Calculated properties

Cu2InAlO4 [C2/m], (010) surface, 6.1 Å film | vdW-DF-C09 (remark: doubtful: it includes the strain energy of another functional's geometry) | γ$_{surf}$ 1.3 J m⁻²
Ni$_2$GeSi (100) surface [Pmn2$_1$], slab thickness = 8.5 Å | DFT (PBEsol) | vacuum work function 4.8 eV
HfSn [R-3m], (11-20) surface, 11.2 Å film | DFT (PBEsol) | average nearest-neighbor distance ⟨d$_{NN}$⟩ 2.978 Å | slab thickness d between the centres of the outermost atoms 9.698 Å | minimum distance between any two atoms 2.870 Å
Ag$_3$LiO$_2$ [Ibam], neutral V$_{Li}$ center, periodic cell with 24 atoms | DFT (PBEsol) | calculated maximum gap around the Fermi energy 0.842 eV | calculated gap between the highest occupied and lowest unoccupied levels 0.000 eV
AlNb$_4$Te$_8$ [F$\bar{4}$3m] | revPBE | calculated E$_g$ 0.0 eV
Fe$_3$Mn$_2$ (001) surface [Immm], slab thickness = 12.5 Å | DFT (PBE) (remark: doubtful) | density of states within about 0.2 eV of the Fermi energy 1.400 states/eV per atom | spin polarization near the Fermi level -20.18 % | largest on-site spin moment 2.314 Bohr magnetons
Pt2Si [I4/mmm], (101) surface, 9.8 Å film | DFT (PBEsol) | γ$_{surf}$ 1.5 J m⁻²
Ge3Si3N8 [R-3m], neutral Li interstitial, 28-atom cell | DFT (PBE) | largest displacement magnitude among host-lattice atoms 0.262 Å
SnSSe [P6$_3$mc], 2D form, 4 monolayers | HSEsol (remark: doubtful) | VBM depth below vacuum 6.9 eV
SnZnCdGeO$_6$ [R3] | DFT (PBE) (remark: doubtful) | m$_h$* (harmonic average over directions) 3.294 m_e
Y$_3$LaO$_6$ [P3m1] | DFT (r2SCAN) | calculated maximum gap around the Fermi energy 4.493 eV | calculated gap between the highest occupied and lowest unoccupied levels 4.493 eV
Mg$_4$BaSi$_3$ [P4/mmm], neutral H$_{i}$ center, 32-atom simulation cell, with respect to the elemental phases | vdW-DF (remark: doubtful: it includes the strain energy of another functional's geometry) | E$_{form}$ 0.6 eV
A7 Sb, Ge$_{Sb}$ center, 1 out of 32 | rev-vdW-DF2 (remark: doubtful: it includes the strain energy of another functional's geometry) | substitutional energy 0.2 eV
BiSbTeSe$_2$, 2D form | SCAN (remark: doubtful: it includes the strain energy of another functional's geometry) | ΔE$_{mix}$ vs. isostructural 2D BiSbTe$_3$ and 2D BiSbSe$_3$ 17.17 meV per atom
HfMoP2 [Imm2], (010) surface, 6.8 Å film | DFT (PBE) | density of states within about 0.2 eV of the Fermi energy 0.670 states/eV per atom
Al$_5$Ni$_4$Co (110) surface [P4/mmm], slab thickness = 4.0 Å | DFT (PBEsol) | vacuum work function 4.8 eV
Cd$_2$MgSe$_3$ [P2$_1$], Sb$_{Mg}$ center, 1 out of 4 | mBJ | net spin magnetic moment per cell 1 Bohr magnetons | largest on-site spin moment 0.330 Bohr magnetons
orthorhombic GeS [Pnma], 2D form, 2 monolayers | vdW-DF | conduction band minimum below the vacuum level 3.5 eV; vs experiment: GeS (Pnma): electron affinity 4.11 eV (photoemission ionisation energy minus band gap)
TaHfSe$_4$, Bi$_{Se}$ center (next to 2 Hf and 1 Ta) in a sheet, 4.17% Bi doping | DFT (PBE) | thickness d from the bottommost to the topmost atom 3.768 Å | average distance from the dopant site to its 3 nearest neighbors 2.994 Å | change in the in-plane area per atom 0.046 %
ZnCdMg$_2$O$_4$ (11$\bar{2}$0) surface [R3m], slab thickness = 7.8 Å | hybrid DFT (HSE06) | VBM depth below vacuum 6.8 eV
MoN [P63/mmc], (11-20) surface, 5.7 Å film | DFT (PBE) | γ$_{surf}$ 2.2 J m⁻²
AlY$_3$Sc$_2$N$_6$ [P2/m], neutral V$_{Y}$ center (site 1 of 2), 24-atom simulation cell, with respect to the elemental phases | DFT (PBE) | E$_{form}$ 8.2 eV
Li2GeO3 [Cmc21], (100) surface, 4.8 Å film | DFT (PBEsol) | VBM depth below vacuum 6.0 eV
VNb$_3$Ta$_2$N$_6$ [P3] | BLYP | density of states within about 0.4 eV of the Fermi energy 0.246 states/eV per atom | ΔH$_{mix}$ relative to Ta$_5$VN$_6$ (P$\bar{6}$) and Nb$_5$VN$_6$ (P$\bar{6}$) 4.066 meV per atom
PtSnS$_4$, 2D form | DFT (PBE) | VBM depth below vacuum 6.1 eV
rock-salt LuBi [Fm-3m], (001) surface, 15.5 Å film | DFT (PBEsol) | density of states within about 0.2 eV of the Fermi energy 0.139 states/eV per atom
Ir$_3$WO$_8$ [Cmmm], As$_{O}$ center (site 1 of 3), 1 out of 16 | r2SCAN+rVV10 (remark: doubtful: it includes the strain energy of another functional's geometry) | substitutional energy 3.4 eV
zinc blende GaP [F$\bar{4}$3m], neutral V$_{Ga}$ center, 32-site supercell, μ_Ga at the Ga-rich limit | AM05 (remark: doubtful: it includes the strain energy of another functional's geometry) | E$_{form}$ 4.5 eV
GeSiP2 [Cm], sheet, 2 layers | DFT (LDA) | VBM depth below vacuum 5.2 eV
Sr2RuSnO6 [I4/m] | hybrid DFT (HSE06) | largest on-site spin moment 1.199 Bohr magnetons
GaSrLi$_3$Te$_4$ [P$\bar{4}$3m], neutral Ga$_{Te}$ center, periodic cell with 36 atoms | DFT (PBE) (remark: doubtful) | net spin magnetic moment per cell 0.488 Bohr magnetons | largest on-site spin moment 0.024 Bohr magnetons
WS2, neutral W-on-S antisite in a sheet, 36-atom cell | HSE06@PBE (remark: doubtful) | conduction band minimum below the vacuum level 4.1 eV